Simulation summary

1. Hf7C5Cl4 in P-3m1: r2SCAN density 9.31 g/cm³, energy above competing phases 6 meV/atom, cohesive energy 6.95 eV/atom, states at Fermi level 0.15 per eV per atom
2. Ca3ReN3 in P63/m: r2SCAN calculated band gap 0.0 eV
3. Co3Ge2Mn3P in P-62m, #189, (10-11) slab: r2SCAN surface energy 1.5 J/m2
4. GaO9V3 in C2/c, #15: r2SCAN calculated band gap 2.8 eV
5. AsBi2O8Sb in P2_1, #4: r2SCAN+rVV10 shear modulus 71 GPa, Young's modulus 179 GPa
6. LaBiFe2O6 in R3: HSE06, on the structure from r2SCAN+U, of the electrons alone, at long wavelengths birefringence 0.112, refractive index 2.423
7. ordered BeSn0.5Si0.5P2 in I-4, #82: r2SCAN formation energy -0.4 eV/atom
8. Br3Li6Se4V in R3, #146: r2SCAN shear modulus 8 GPa, Young's modulus 23 GPa
9. WMoN in P-421m: PBEsol net magnetic moment 0.0 μB/atom
10. Mn3N in P6_322, #182: r2SCAN volume 12 Å³/atom
11. F7MnRbZr in Cmcm, #63, (010) slab: r2SCAN+U+rVV10 ionization energy 5.5 eV
12. β-H3KSi, temperature: 300: Boltzmann equation in r2SCAN mean width of the phonons, as a share of their frequency, at 300 K by the Boltzmann equation in r2SCAN 8.30 %
13. I4MgMo3Te4 in R3m, #160: HSE06 calculated least direct gap 1.17 eV
14. Bi2ZnTiO6 in Pc: a switching path (energies and Berry phases in r2SCAN) ideal switching field 36.2 MV/cm
15. N9Si3Y5 in Cmce, #64: r2SCAN formation energy -1.6 eV/atom
16. K4Te4Zr in P2_1/c, #14: r2SCAN density 3.17 g/cm³, energy above competing phases 10 meV/atom, cohesive energy 3.26 eV/atom
17. Mn2TaV in Fm-3m, #225, (211) slab, treated as non-magnetic: r2SCAN work function 3.9 eV
18. AgScO2 in R-3m: r2SCAN volume 13 Å³/atom
19. NdN in Fm-3m: r2SCAN volume 17 Å³/atom; vs experimental value: volume = 16.58 Å³/atom (diffraction)
20. Br4Cl2LuSc in C2/m, #12: r2SCAN+rVV10 density 4.29 g/cm³, cohesive energy 4.33 eV/atom
21. Ag4SbPS6 in Cm: r2SCAN net magnetic moment 0.0 μB/atom
22. ordered Ge0.5Si0.5As in P3m1, #156: r2SCAN+D4 net magnetic moment 0.0 μB/atom
23. Al2Co4MnSc in R-3m, #166: r2SCAN density 6.64 g/cm³, energy above competing phases 37 meV/atom, cohesive energy 4.53 eV/atom, states at Fermi level 0.32 per eV per atom
24. BePt4S5 in I-4m2: r2SCAN net magnetic moment 0.0 μB/atom